Ca₃BiPO₈ (R3m, No. 160) by HSE06@PBE -> calculated minimum direct energy gap 3.132 eV
NiWO₄ (Cmmm, No. 65), non-spin-polarized by rev-vdW-DF2 (remark: doubtful) -> density of states within about 0.4 eV of the Fermi energy 0.579 states/eV per atom
α-GaN by DFT-LDA -> Hill shear modulus 111.5 GPa, Young's modulus (Voigt–Reuss–Hill average) 281.7 GPa, c11 360.4 GPa, c12 135.4 GPa, c13 98.62 GPa; vs lab value: shear modulus = 120 GPa (isotropic average), Young's modulus = 294 GPa, C11 = 390 GPa (wurtzite, single crystal, bulk), C12 = 145 GPa (single crystal, 300 K), C13 = 106 GPa (wurtzite, single crystal, bulk)
TaNbAs2O10 (Pm) by DFT (PBEsol) -> harmonic average of the effective mass of holes over crystal directions 1.875 m₀
ordered Mg₀.₅Zn₀.₅GeO₂ (P3m1, No. 156) by DFT (PBEsol) -> ΔHf -1.4 eV/atom
HfMnZn (Ama2, No. 40) by DFT (PBE) -> density 10.87 g/cm³, mean nearest-neighbour distance 2.526 Å, length of lattice vector a 8.183 Å, lattice constant b 8.742 Å, c-axis lattice parameter 5.104 Å, mean Hf-site bond distance (CN = 16) 2.991 Å
Ti5Ge3 (P63/mcm), -3% biaxial strain in the (11-20) plane by DFT (PBEsol) (remark: doubtful: the average over energy may be far from the value at the Fermi level itself, and can even change the other way) -> density of states within about 0.4 eV of the Fermi energy 0.672 states/eV per atom
IrNiGe (Amm2, No. 38) by MACE-MPA-0 (machine-learned potential) -> min. optical phonon freq. at Γ (imag. as negative) 67.02 cm⁻¹
hcp Au (P63/mmc) by PBE+D3(BJ) (remark: without LO-TO splitting) -> ω_max(Γ) 156 cm⁻¹
CuIrNiAl (R3m) by optB88-vdW -> volume per atom 13 Å3/atom
Si₂GeO₆ (C222, No. 21), -2% isotropic strain within the (010) plane by DFT (r2SCAN) -> length of lattice vector a 5.017 Å, lattice constant b 9.244 Å, c-axis lattice parameter 5.545 Å, density 2.903 g/cm³, mean nearest-neighbour distance 1.615 Å, shortest center-to-vertex distance in the Si coordination polyhedron 1.596 Å
MgSc2S4 (Fd-3m) by HSE03 -> calculated Eg 2.4 eV; vs lab value: band gap = 3.0 eV (powder, 300 K, optical)
Hf₃Si₃N₈ (P-6, No. 174), keeping the Ge₃Si₃N₈ lattice by HSEsol -> calculated minimum direct energy gap 2.078 eV
Ti₃SnS₈, 2D form by SevenNet-l3i5 (machine-learned potential) -> average two-dimensional elastic modulus E2D 58.52 N/m
CuInO₂ (P4mm, No. 99), under an applied pressure of 8 GPa by PET-OMat-S (machine-learned potential) -> volume per atom 12 Å3/atom; vs lab value: CuInO2 (R-3m) at ambient pressure: volume = 13.60 Å³/atom (diffraction)
PtPdSe₂S₂, 2D form by AM05 -> CBM effective mass 0.56 m₀
ZrTa₃Si₄C₈ (I-4m2, No. 119) by PET-OMAD-S (machine-learned potential) -> ΔHf 0.1 eV/atom
MgZn₅O₆ (Cm, No. 8), -2.25% isotropic strain within the (001) plane by DFT (PBE) -> volume per atom 12 Å3/atom
Pb₄MgSe₃Te₂ (R3m, No. 160) by DFT (r2SCAN) -> CBM effective mass 0.23 m₀
MgCoO₂ (P3m1, No. 156) by MACE-MPA-0 (machine-learned potential) (remark: not the ground state) -> bulk elastic modulus 133 GPa
Sc₂CH₂ (I-4m2, No. 119) by hybrid DFT (HSE06) -> calculated Eg 1.6 eV
LiF₂H (R-3m, No. 166), +2% biaxial strain parallel to (0001), zero out-of-plane strain by GW (G0W0 from PBE) -> calculated Eg 12.3 eV
inverse perovskite Ba₃PbO by MACE-MPA-0 (machine-learned potential) -> volume per atom 34 Å3/atom; vs lab value: volume = 32.54 Å³/atom (diffraction)
ordered Sc₀.₇₅In₀.₁₂₅Al₀.₁₂₅N (Pmmm, No. 47) by DFT (PBE) -> volume per atom 11 Å3/atom